- Li2NbBiO6 (space group R3), under uniaxial strain of -2.4% in the [1-100] direction, other dimensions fixed: GGA-PBEsol strain energy 4.071 meV atom⁻¹, σ (uniaxial, tension positive) -4.139 GPa
- YInGa2N4 (space group Pmmm), under 10 GPa: PET-MAD-S 1.6 (machine-learned potential) V/N 11.2 Å³/atom
- TiTaSiGe (space group Pmmm), +1% biaxial strain in the (001) plane: r²SCAN V/N 15.9 Å³/atom
- Mn2CoCuSb2 (space group R3m): PET-OMat-S (machine-learned potential) bulk modulus 94 GPa
- clausthalite (PbSe), +1% uniaxial strain parallel to [110]: rev-vdW-DF2 calculated smallest direct gap 0.344 eV [expt.: unstrained PbSe (rocksalt, Fm-3m): smallest direct gap = 0.29 eV (300 K, direct)]
- LuTaO4 (space group P-4m2): GW (G₀W₀@PBE) (remark: doubtful: the step to a band edge, which was taken from another method's bands, may not hold here) calculated smallest direct gap 2.585 eV
- MnCo3 (space group P-6m2): MACE-MPA-0 (machine-learned potential) second-order elastic constant C44 77.66 GPa, Poisson's ratio (Voigt–Reuss–Hill average) 0.287, longitudinal wave speed c_L in a polycrystal 5.842 km/s, v_t (polycrystal) 3.193 km/s, Debye temperature from elastic wave velocities 480.8 K
- Ag6GeMoS8 (space group Pm): PET-OMat-S (machine-learned potential) min. optical phonon freq. at Γ (imag. as negative) 21.38 cm^-1
- CsRbO (space group F-43m), biaxially strained by -1.5% in the (001) plane: SevenNet-l3i5 (machine-learned potential) strain energy 2.536 meV atom⁻¹, ⟨σ_∥⟩ (tension positive) -0.958 GPa
- Al2B2N3Sb (space group Amm2), at 16 GPa: revPBE mean density of states in a window of roughly ±0.2 eV centred on E_F 0.161 states/eV per atom
- C54 RuAl2, +2% uniaxial strain parallel to [100]: GW (G₀W₀@PBE) calculated smallest direct gap 1.659 eV
- PdNiIn (space group P4/nmm): GGA-PBE mean density of states in a window of roughly ±0.2 eV centred on E_F 0.564 states/eV per atom
- GeSi5N8 (space group Pm), -0.75% biaxial strain in the (001) plane: GGA-PBE calculated smallest direct gap 4.120 eV
- LiAgF4 (space group P21/c), +4.5% uniaxial strain along [100], other dimensions held: PBE+D3(BJ) (remark: doubtful) harmonic average of the effective mass of holes over crystal directions 6.945 m_0
- Hf3GeO8 (space group P4/mmm): GGA-PBE unit cell dimension a 3.570 Å, c lattice constant 10.09 Å, crystal density 9.503 g/cm^3, ⟨d_NN⟩ 2.179 Å
- LaZn2 (space group P6/mmm), [1-100], [0001] shear strain component = +1.5%: GGA-PBEsol min. optical phonon freq. at Γ (imag. as negative) 119.4 cm^-1
- Ga2AlSb3 (space group P3m1): GGA-PBEsol calculated smallest direct gap 0.236 eV
- Li2CdGe (space group Fm-3m): r²SCAN mean density of states in a window of roughly ±0.2 eV centred on E_F 0.323 states/eV per atom, avg. Fermi velocity v_F 8.627 10⁵ m/s
- YNbO4 (space group P-4m2), under 5 GPa: GGA-PBEsol V/N 11.0 Å³/atom [expt.: YNbO4 (C2/c) at ambient pressure: volume = 12.22 Å³/atom (diffraction)]
- ScLuO3 (space group P3m1): GGA-PBEsol bulk modulus 171 GPa
- chalcostibite CuSbS2 (space group Pnma): PBE+D3(BJ) harmonic average of the effective mass of holes over crystal directions 4.615 m_0
- orthorhombic SiS2: r²SCAN+D3(BJ) V/N 24.1 Å³/atom [expt.: volume = 24.65 Å³/atom (diffraction)]
- TiWO5 (space group I4mm): r²SCAN V/N 17.4 Å³/atom
- NiCo2Si6 (space group Immm): PET-OMat-S (machine-learned potential) ΔE_f -0.44 eV/atom
- PbCd2S3 (space group Cc), Cc-type ordering: GGA-PBEsol ΔE_f -0.51 eV/atom
- Pb4ICl7 (space group Pm): vdW-DF-cx calculated band gap E_g 3.06 eV
- AgBiPCl, isolated sheet, -1% equibiaxial in-plane strain: r²SCAN (remark: doubtful) valence band maximum below the vacuum level 4.03 eV
- cubic spinel CdIn2O4, biaxially strained by -2% in the (110) plane: GGA-PBE V/N 14.2 Å³/atom [expt.: unstrained CdIn2O4 (Fd-3m): volume = 13.75 Å³/atom (diffraction)]
- PtMoS4 (space group P-6m2): rev-vdW-DF2 V/N 18.6 Å³/atom
- MnZnO2 (space group P3m1), treated as non-magnetic: GGA-PBEsol calculated band gap E_g 0.00 eV
- rhombohedral GeTe, under biaxial strain of -1.5% in the (11-20) plane, other dimensions fixed: HSE06@PBE calculated band gap E_g 0.40 eV [expt.: unstrained GeTe (distorted rock salt, R3m): band gap = 0.6 eV]
- GaIn3N4 (space group P-43m): GGA-PBEsol (remark: doubtful) Voigt–Reuss–Hill shear modulus 60.14 GPa, VRH Young's modulus 158.6 GPa, second-order elastic constant C11 189.9 GPa, second-order elastic constant C12 123.4 GPa, second-order elastic constant C44 89.34 GPa, Poisson's ratio (Voigt–Reuss–Hill average) 0.318